First-principles data

When C5FeO5 (C2/c) (ε_biax = -1% in the (001) plane) is calculated with evGW0@r²SCAN, the calculated electronic band gap is 6.77 eV.
When GaSb2Se (C2/m) is calculated with DFT-r2SCAN, the calculated electronic band gap is 0.64 eV.
We ran DFT-PBEsol on K2PdF3I (Amm2) and found that its calculated electronic band gap is 0.21 eV.
When L10 PtV (fixed PtMn cell) is calculated with DFT-PBEsol, the calculated electronic band gap is 0.00 eV.
When Cs2LiCoC6N6 (Fm-3m) is calculated with DFT-HSE06, the calculated electronic band gap is 6.74 eV.
When Fe2Ni3Pd4 (C2/m) is calculated with PBEsol+DMFT, the calculated electronic band gap is 0.00 eV.
We ran PBE0 on Na2AgBiS4 (P4/n) (ordered P-4 structure with 33% unlike-atom pairs) (remark: doubtful) and found that its calculated electronic band gap is 0.97 eV.
When MgSrCaFeO6 (F-43m) is calculated with SCAN, the calculated electronic band gap is 0.00 eV.
When LaFeC2 (Cc) (on the lattice of CeFeC2) is calculated with TASK, the calculated electronic band gap is 0.00 eV.
We ran WC on AuInGeSe4 (I-4) (on the lattice of AgInGeSe4) and found that its calculated electronic band gap is 0.27 eV.
When ZrTeS4 (P2/m) is calculated with HSE06+D3(BJ), the calculated electronic band gap is 1.49 eV.
When Mo3VS7Te (Pm) is calculated with HSE06+D3(BJ), the calculated electronic band gap is 0.00 eV.
When NbVS2Se2 (P-3m1) is calculated with DFT-HSE06, the calculated electronic band gap is 0.00 eV.
When Zn2GaAl3O8 (Cm) is calculated with DFT-PBEsol, the calculated electronic band gap is 2.27 eV.
We ran PBEsol+DMFT on Fe2Pd7 (P-62m) and found that its calculated electronic band gap is 0.00 eV.
In experiments on Mo0.25W0.75S2 (alloy, P63/mmc), the band gap is 2.27 eV (1 layer, 300 K, scanning tunnelling spectroscopy). When W3MoS8 (Imm2) (external pressure of 2 GPa) is calculated with DFT-HSE06, the calculated electronic band gap is 1.37 eV.
We ran BLYP on Heusler TaCo2Al (ε_biax = -0.5% in the (001) plane) and found that its calculated electronic band gap is 0.00 eV.
Experiment gives unstrained WO3 (P21/c) a band gap of 2.7 eV (indirect). When tetragonal WO3 (P4/ncc) (-1.5% uniaxial strain along [001]) is calculated with TPSSh (remark: doubtful: the cell's symmetry or starting geometry may have kept it from a lower structure), the calculated electronic band gap is 1.33 eV.
We ran PBEsol+DMFT on VZnCd2Pb3 (C2/m) (fixed VZnCd2Ga3 cell) and found that its calculated electronic band gap is 0.00 eV.
We ran mTASK on Ge3H12AlN (R3m) and found that its calculated electronic band gap is 7.18 eV.
We ran DFT-HSE06 on Cd5Zn3S7Te (Cm) and found that its calculated electronic band gap is 2.00 eV.
When Fe2CrCSn (P4/mmm) (ε_biax = +1% in the (001) plane) is calculated with DFT-HSE06, the calculated electronic band gap is 0.00 eV.
We ran DD-r²SCANH on K5H4Br (R-3m) and found that its calculated electronic band gap is 6.28 eV.
We ran HSEsol on ZrHf3Si3Ge (Pm) and found that its calculated electronic band gap is 0.00 eV.
In the lab, MnBr2 (P-3m1) shows a band gap of 4.4 eV (film, 1 layer, 1.7 K, scanning tunnelling spectroscopy). We ran HSE06+D3(BJ) on MnBr2 (C2/m) and found that its calculated electronic band gap is 4.36 eV.
We ran LAK on BaPbSc4O8 (Pm) and found that its calculated electronic band gap is 4.06 eV.
We ran optB86b-vdW on VReTe4 (Cm) (external pressure of 4 GPa) and found that its calculated electronic band gap is 0.00 eV.
We ran DFT-HSE06 on Y3FeGa5 (P-62m) and found that its calculated electronic band gap is 0.00 eV.
We ran DD-RSH-CAM on GaAl3P2As2 (Cmm2) and found that its calculated electronic band gap is 1.95 eV.
When AuSnBi (F-43m) is calculated with rVV10, the calculated electronic band gap is 0.00 eV.
In experiments on Ar (fcc, Fm-3m) at ambient pressure, the band gap is 14.15 eV. We ran r²SCAN+D3(BJ) on fcc Ar (Fm-3m) (external pressure of 3 GPa) and found that its calculated electronic band gap is 10.06 eV.
When LaNi2TaO6 (R3) is calculated with PBEsol+U, the calculated electronic band gap is 3.44 eV.